Computed values

scheelite-type CaMoO4 in I41/a | DFT-LDA | volume: 12.2 Å³/atom; vs experiment: volume 12.98 Å³/atom (diffraction)